Computed values

At the DFT (PBE) level, FeCo2 (Pnma, orthorhombic) shows a maximum atomic magnetic moment μ_max of 2.68 μB, a saturation magnetisation μ_0M_s of 2.11 T, an absolute spin polarisation at the Fermi level of 72 % and an energy of the lowest non-ferromagnetic order relative to the ferromagnetic state of 170 meV per magnetic atom.
At the DFT (PBE) level, Eu2MgPd2 (Immm, orthorhombic) shows a maximum atomic magnetic moment μ_max of 6.78 μB, a saturation magnetisation μ_0M_s of 1.36 T, an absolute spin polarisation at the Fermi level of 43 % and an energy of the lowest non-ferromagnetic order relative to the ferromagnetic state of 10 meV per magnetic atom.
At the DFT (PBE) level, CrWO4 (P-1, triclinic) shows a maximum atomic magnetic moment μ_max of 2.23 μB, a saturation magnetisation μ_0M_s of 0.00 T and an energy of the lowest non-ferromagnetic order relative to the ferromagnetic state of -71 meV per magnetic atom.
At the r2SCAN meta-GGA level, hexagonal MnNiGa (P63/mmc) shows a maximum atomic magnetic moment μ_max of 3.76 μB, a saturation magnetisation μ_0M_s of 1.19 T, an absolute spin polarisation at the Fermi level of 3 % and an energy of the lowest non-ferromagnetic order relative to the ferromagnetic state of 32 meV per magnetic atom.
According to r²SCAN+U+rVV10, MoSbCl8 (P2, monoclinic) has a maximum atomic magnetic moment μ_max of 1.88 μB, a saturation magnetisation μ_0M_s of 0.00 T and an energy of the lowest non-ferromagnetic order relative to the ferromagnetic state of -19 meV per magnetic atom.
At the r²SCAN+U+rVV10 level, Mg2NiReO6 (R3, rhombohedral) shows a maximum atomic magnetic moment μ_max of 1.64 μB and a saturation magnetisation μ_0M_s of 0.00 T.
At the r2SCAN meta-GGA level, Ni5O4(AsO4)2 (C2/m, monoclinic) shows a maximum atomic magnetic moment μ_max of 1.37 μB, a saturation magnetisation μ_0M_s of 0.00 T, an absolute spin polarisation at the Fermi level of 95 % and an energy of the lowest non-ferromagnetic order relative to the ferromagnetic state of -17 meV per magnetic atom.
According to r2SCAN meta-GGA, KMnZnSb2 (I-4m2, tetragonal) has a maximum atomic magnetic moment μ_max of 4.07 μB, a saturation magnetisation μ_0M_s of 0.33 T, an absolute spin polarisation at the Fermi level of 100 % and an energy of the lowest non-ferromagnetic order relative to the ferromagnetic state of 16 meV per magnetic atom.
At the r²SCAN+U level, FeTcO3 (Pnma) shows a maximum atomic magnetic moment μ_max of 3.39 μB, a saturation magnetisation μ_0M_s of 0.00 T and an energy of the lowest non-ferromagnetic order relative to the ferromagnetic state of -129 meV per magnetic atom.
According to r²SCAN+U, BaLuFe4O7 (P1, triclinic) (remark: the magnetic order is undecided) has a maximum atomic magnetic moment μ_max of 3.72 μB, a saturation magnetisation μ_0M_s of 0.07 T and an energy of the lowest non-ferromagnetic order relative to the ferromagnetic state of -52 meV per magnetic atom.
At the r2SCAN meta-GGA level, NiFeF6 (R-3, rhombohedral) shows a maximum atomic magnetic moment μ_max of 3.82 μB, a saturation magnetisation μ_0M_s of 0.00 T and an energy of the lowest non-ferromagnetic order relative to the ferromagnetic state of -15 meV per magnetic atom.
According to r2SCAN meta-GGA, Co5InGa4 (P4/mmm, tetragonal) has a maximum atomic magnetic moment μ_max of 0.90 μB, a saturation magnetisation μ_0M_s of 0.09 T and an absolute spin polarisation at the Fermi level of 8 %.
According to r²SCAN+U+rVV10, LiMnPO4·6H2O (R3c, rhombohedral) (remark: the magnetic order is undecided) has a maximum atomic magnetic moment μ_max of 4.29 μB and a saturation magnetisation μ_0M_s of 0.28 T.
According to r²SCAN+rVV10, RbTaReO6 (Imma) has a maximum atomic magnetic moment μ_max of 0.42 μB, a saturation magnetisation μ_0M_s of 0.09 T, an absolute spin polarisation at the Fermi level of 100 % and an energy of the lowest non-ferromagnetic order relative to the ferromagnetic state of 14 meV per magnetic atom.
According to r2SCAN meta-GGA, ThTi2Si2C (Pmmn, orthorhombic) (remark: the magnetic order is undecided) has a maximum atomic magnetic moment μ_max of 0.62 μB, a saturation magnetisation μ_0M_s of 0.00 T, an absolute spin polarisation at the Fermi level of 0.0 % and an energy of the lowest non-ferromagnetic order relative to the ferromagnetic state of -2 meV per magnetic atom.
Measurements on GdCrO4 (I41/amd) find an ordered moment of 6.8 μB (for Gd, 2 K, neutron powder diffraction) and a saturation moment per atom of 1.312 μB (powder, 4 K, SQUID magnetometry at 9 T). According to r²SCAN+U, GdCrO4 (I41/a) (remark: the magnetic order is undecided) has a maximum atomic magnetic moment μ_max of 6.90 μB, a saturation magnetisation μ_0M_s of 1.28 T and an energy of the lowest non-ferromagnetic order relative to the ferromagnetic state of 0.0 meV per magnetic atom.
At the r2SCAN meta-GGA level, VWNi6 (P4/mmm, tetragonal) shows a maximum atomic magnetic moment μ_max of 0.44 μB, a saturation magnetisation μ_0M_s of 0.00 T, an absolute spin polarisation at the Fermi level of 0.0 % and an energy of the lowest non-ferromagnetic order relative to the ferromagnetic state of -2.8 meV per magnetic atom.
At the r²SCAN+rVV10 level, MnI2·2H2O (Pmmm, orthorhombic) shows a maximum atomic magnetic moment μ_max of 3.94 μB, a saturation magnetisation μ_0M_s of 0.00 T and an energy of the lowest non-ferromagnetic order relative to the ferromagnetic state of -55 meV per magnetic atom.
At the r²SCAN+rVV10 level, Cr2TiO6 (P2_1, monoclinic) shows a maximum atomic magnetic moment μ_max of 1.81 μB, a saturation magnetisation μ_0M_s of 0.53 T, an absolute spin polarisation at the Fermi level of 100 % and an energy of the lowest non-ferromagnetic order relative to the ferromagnetic state of 12 meV per magnetic atom.
According to r2SCAN meta-GGA, Na2NiCoO4 (P2/m, monoclinic) (remark: the magnetic order is undecided) has a maximum atomic magnetic moment μ_max of 0.95 μB, a saturation magnetisation μ_0M_s of 0.15 T, an absolute spin polarisation at the Fermi level of 100 % and an energy of the lowest non-ferromagnetic order relative to the ferromagnetic state of 1 meV per magnetic atom.
At the r²SCAN+U level, CsIn2CrCl6 (Cm, monoclinic) shows a maximum atomic magnetic moment μ_max of 2.86 μB, a saturation magnetisation μ_0M_s of 0.00 T and an energy of the lowest non-ferromagnetic order relative to the ferromagnetic state of -16 meV per magnetic atom.
At the DFT (PBEsol) level, NpPt15Al4 (P4/mmm, tetragonal) (remark: the magnetic order is undecided) shows a maximum atomic magnetic moment μ_max of 2.65 μB, a saturation magnetisation μ_0M_s of 0.00 T, an absolute spin polarisation at the Fermi level of 0.0 % and an energy of the lowest non-ferromagnetic order relative to the ferromagnetic state of -1 meV per magnetic atom.
At the r²SCAN+U level, Fe2V4O13 (P-1) shows a maximum atomic magnetic moment μ_max of 3.86 μB, a saturation magnetisation μ_0M_s of 0.00 T and an energy of the lowest non-ferromagnetic order relative to the ferromagnetic state of -8.9 meV per magnetic atom.
According to r²SCAN+U, CoB2O3F2 (Cm, monoclinic) has a maximum atomic magnetic moment μ_max of 2.59 μB, a saturation magnetisation μ_0M_s of 0.00 T and an energy of the lowest non-ferromagnetic order relative to the ferromagnetic state of -1 meV per magnetic atom.
At the r2SCAN meta-GGA level, CsCuPdF6 (C2/c, monoclinic) shows a maximum atomic magnetic moment μ_max of 0.73 μB and a saturation magnetisation μ_0M_s of 0.00 T.
According to r2SCAN meta-GGA, Ce6CoSi3 (Immm, orthorhombic) has a maximum atomic magnetic moment μ_max of 0.92 μB, a saturation magnetisation μ_0M_s of 0.24 T and an absolute spin polarisation at the Fermi level of 62 %.
According to r²SCAN+rVV10, CrWBr6 (P-31m, trigonal) has a maximum atomic magnetic moment μ_max of 2.64 μB, a saturation magnetisation μ_0M_s of 0.00 T and an energy of the lowest non-ferromagnetic order relative to the ferromagnetic state of -159.1 meV per magnetic atom.
According to r2SCAN meta-GGA, KLiFe2O4 (R3) has a maximum atomic magnetic moment μ_max of 3.51 μB, a saturation magnetisation μ_0M_s of 0.00 T and an energy of the lowest non-ferromagnetic order relative to the ferromagnetic state of -446 meV per magnetic atom.
At the r²SCAN+rVV10 level, niobium diiodide (NbI2) (I4/mmm, tetragonal) (remark: the magnetic order is undecided) shows a maximum atomic magnetic moment μ_max of 0.81 μB, a saturation magnetisation μ_0M_s of 0.09 T, an absolute spin polarisation at the Fermi level of 100 % and an energy of the lowest non-ferromagnetic order relative to the ferromagnetic state of 1 meV per magnetic atom.
In experiments on CaMnO3 (Pnma), the ordered moment is 2.7 μB (perovskite, for Mn, 97% of Mn as Mn4+). According to r²SCAN+rVV10, orthorhombic perovskite calcium manganite has a maximum atomic magnetic moment μ_max of 2.40 μB, a saturation magnetisation μ_0M_s of 0.00 T and an energy of the lowest non-ferromagnetic order relative to the ferromagnetic state of -45 meV per magnetic atom.
At the r2SCAN meta-GGA level, rubidium hexafluororuthenate(V) (RbRuF6) (R-3m, rhombohedral) shows a maximum atomic magnetic moment μ_max of 1.62 μB, a saturation magnetisation μ_0M_s of 0.00 T and an energy of the lowest non-ferromagnetic order relative to the ferromagnetic state of -2 meV per magnetic atom.
At the r²SCAN+rVV10 level, BaBi2O4Cl (P4/mmm, tetragonal) shows a maximum atomic magnetic moment μ_max of 0.25 μB, a saturation magnetisation μ_0M_s of 0.08 T, an absolute spin polarisation at the Fermi level of 91 % and an energy of the lowest non-ferromagnetic order relative to the ferromagnetic state of 0.3 meV per magnetic atom.